Computed values

hybrid DFT (HSE06) predicts that a neutral Zn-site vacancy in ordered Cd0.75Zn0.25S0.5Se0.5 in P1, No. 1 (periodic cell with 32 atoms) has a theoretical widest gap near the Fermi level of 1.623 eV, a theoretical gap between filled and empty levels of 0.000 eV and a largest spin moment on one atom of 0.302 μB.
HSE06+D3(BJ) gives ordered Ge1.5Si1.5N4 in C2, No. 5 a theoretical widest gap near the Fermi level of 4.588 eV and a theoretical gap between filled and empty levels of 4.588 eV.
DFT (PBEsol) predicts that a neutral N-site vacancy (site 4 of 8) in ordered Si0.5Ge2.5N4 in Pm, No. 6 (periodic cell with 28 atoms) (remark: doubtful: the moment doesn't fit the electron count, so bands are partly filled on this k-mesh) has a theoretical widest gap near the Fermi level of 0.425 eV and a theoretical gap between filled and empty levels of 0.000 eV.
AM05+U gives a neutral Zn antisite on the Mo site in Ba2ZnMoO6 in Fm-3m, No. 225 (periodic cell with 40 atoms) a theoretical widest gap near the Fermi level of 2.513 eV and a theoretical gap between filled and empty levels of 0.000 eV.
PBE0@PBE predicts that Cd3S2Se in P3m1, No. 156 has a theoretical widest gap near the Fermi level of 2.222 eV and a theoretical gap between filled and empty levels of 2.222 eV.
hybrid DFT (HSE06) predicts that a Ti-on-Sc substitution (4-fold site) in ScAlO3 in Cm, No. 8 (dopant: Ti, 16.7%) has a theoretical widest gap near the Fermi level of 2.973 eV, a theoretical gap between filled and empty levels of 2.463 eV, a net spin moment of the cell of 1 μB and a largest spin moment on one atom of 0.747 μB.
hybrid DFT (HSE06) predicts that Ga2BAl3N6 in P31m, No. 157 has a theoretical widest gap near the Fermi level of 4.786 eV and a theoretical gap between filled and empty levels of 4.786 eV.
DFT (LDA) predicts that a neutral S vacancy in In4Te2SeS in P3m1 (32-atom cell) has a theoretical widest gap near the Fermi level of 0.239 eV and a theoretical gap between filled and empty levels of 0.239 eV.
HSEsol gives a neutral N-site vacancy (next to 3 In and 3 Sc) in ScInAlN3 in P3m1, No. 156 (periodic cell with 24 atoms) a theoretical widest gap near the Fermi level of 1.666 eV, a theoretical gap between filled and empty levels of 0.211 eV, a net spin moment of the cell of 1 μB and a largest spin moment on one atom of 0.118 μB.
PBE+D3(BJ) gives a neutral P vacancy (site 1 of 3) in a sheet of SiP (36-atom cell) a theoretical widest gap near the Fermi level of 0.661 eV and a theoretical gap between filled and empty levels of 0.000 eV.
As measured, FeAsS (P21/c) has a band gap of 0.78 eV. DFT (PBE) predicts that arsenopyrite (FeAsS) has a theoretical widest gap near the Fermi level of 0.778 eV and a theoretical gap between filled and empty levels of 0.778 eV.
HSEsol gives Sc4YN5 in C2/m a theoretical widest gap near the Fermi level of 0.884 eV and a theoretical gap between filled and empty levels of 0.884 eV.
r2SCAN+D3(BJ) gives a Ge-on-Al substitution in BAlN2 in P-4m2, No. 115 (biaxially strained by -1% in the ordered crystal's own (001) plane, 1 out of 8) a theoretical widest gap near the Fermi level of 3.730 eV and a theoretical gap between filled and empty levels of 0.000 eV.
In experiments on ZnGeN2 (Pna21), the band gap is 3.4 eV (direct). DFT (PBEsol) gives ZnGeN2 in R-3m, No. 166 a theoretical widest gap near the Fermi level of 0.758 eV and a theoretical gap between filled and empty levels of 0.758 eV.
Measurements on undoped MgTe (F-43m) find a band gap of 3.6 eV. DFT (PBEsol) predicts that a Sb-on-Mg substitution in MgTe in I4/mmm, No. 139 (6.25% Sb doping, +1.5% biaxial strain in the (001) plane) has a theoretical widest gap near the Fermi level of 0.471 eV and a theoretical gap between filled and empty levels of 0.000 eV.
Measurements on undoped CsGeI3 (R3m) find a band gap of 1.6 eV. DFT (r2SCAN) predicts that S substituting for I in CsGeI3 in R3m (16.7% S) has a theoretical widest gap near the Fermi level of 0.821 eV and a theoretical gap between filled and empty levels of 0.000 eV.
DFT (PBE) predicts that a neutral S antisite on the W site in a sheet of ordered W0.5Mo0.5S2 (periodic cell with 36 atoms) has a theoretical widest gap near the Fermi level of 0.544 eV and a theoretical gap between filled and empty levels of 0.469 eV.
DFT (r2SCAN) gives a Sn-on-In substitution (site 3 of 3) in In3Ga4P5As2 in Cm, No. 8 (dopant: Sn, 11.1%) a theoretical widest gap near the Fermi level of 1.052 eV and a theoretical gap between filled and empty levels of 0.000 eV.
In experiments on Ga0.75Al0.25As (alloy, F-43m), the band gap is 1.81 eV (film, 300 K, direct, reflectivity). PBE+D3(BJ) gives a Ge-on-Al substitution in ordered Ga0.75Al0.25As in Amm2, No. 38 (dopant: Ge, 25%) a theoretical widest gap near the Fermi level of 0.433 eV and a theoretical gap between filled and empty levels of 0.000 eV.
DFT (PBEsol) gives N substituting for O (site 4 of 4) in MgCuO2 in P21/m (12.5% N) (remark: doubtful: the moment doesn't fit the electron count, so bands are partly filled on this k-mesh) a theoretical widest gap near the Fermi level of 1.157 eV and a theoretical gap between filled and empty levels of 0.000 eV.
HSE06@PBE predicts that MgInAlO4 in Imma has a theoretical widest gap near the Fermi level of 4.284 eV and a theoretical gap between filled and empty levels of 4.284 eV.
As measured, In0.2Al0.8N (alloy, P63mc) has a band gap of 4.44 eV (film, in the basal plane, 300 K, spectroscopic ellipsometry). DFT (PBE) gives neutral interstitial N in ordered In0.2Al0.8N in R-3m, No. 166 (periodic cell with 40 atoms) a theoretical widest gap near the Fermi level of 2.252 eV and a theoretical gap between filled and empty levels of 0.000 eV.
When In0.5Al0.5N (alloy, wurtzite, P63mc) is measured, the optical gap is 2.56 eV (film, sputtered on sapphire, degenerate n-type 10^20-10^21 cm-3, Burstein-Moss shifted). PBE0 gives a C-on-N substitution (next to 1 Al and 3 In) in ordered In0.5Al0.5N in R3m, No. 160 (sublattice concentration 1/14) a theoretical widest gap near the Fermi level of 1.143 eV, a theoretical gap between filled and empty levels of 0.000 eV, a net spin moment of the cell of 1 μB and a largest spin moment on one atom of 0.266 μB.
r2SCAN+D3(BJ) gives a neutral Li-site vacancy in LiOH in P4/nmm, No. 129 (periodic cell with 48 atoms) a theoretical widest gap near the Fermi level of 5.017 eV and a theoretical gap between filled and empty levels of 0.000 eV.